DFT results

formula & space group & case & functional & remark & highest-frequency Γ mode without LO–TO splitting [1/cm] & measured \\
\hline
trigonal SiGe & P3m1 & under 1 GPa pressure & MACE-MPA-0 (machine-learned potential) & without LO-TO splitting & 408 & Si0.5Ge0.5 (diamond-type random alloy, Fd-3m): highest zone-centre phonon = 490 cm⁻¹ (film, 300 K, Raman scattering) \\
tetragonal HfVN2 & P4/mmm & - & DFT (PBE) & doubtful; without LO-TO splitting & 543 & - \\
trigonal InScN2 & P3m1 & - & SevenNet-0 (machine-learned potential) & without LO-TO splitting & 552 & - \\
1T-CrS2 & - & - & optB88-vdW & without LO-TO splitting & 330 & - \\
Cu2O & Pn-3m & +0.75% biaxial strain in the (001) plane & rigid-ion Morse (force field) & without LO-TO splitting & 713 & unstrained Cu2O (cuprite, Pn-3m): highest zone-centre phonon = 605 cm⁻¹ (single crystal, infrared reflectance with Kramers-Kronig transformation) \\
Mg10TlAl & C2 & - & PET-MAD-S 1.6 (machine-learned potential) & without LO-TO splitting & 270 & - \\
cubic Al3BN4 & P-43m & - & r2SCAN+D4 & without LO-TO splitting & 791 & - \\
WSSe & - & freestanding sheet, biaxial in-plane strain ε = -1% & SevenNet-0 (machine-learned potential) & without LO-TO splitting & 391 & - \\
orthorhombic HfZrO4 & Cmmm & -1.5% (001) biaxial strain & DFT (PBEsol) & without LO-TO splitting & 811 & - \\
trigonal Al2SbAs & P3m1 & in the Ga2SbAs lattice & DFT (PBE) & without LO-TO splitting & 342 & - \\
cubic NiCuAl & F-43m & - & DFT (PBEsol) & without LO-TO splitting & 306 & - \\
rhombohedral In3GaAl3As7 & R3m & - & GFN1-xTB (tight binding) & without LO-TO splitting & 349 & - \\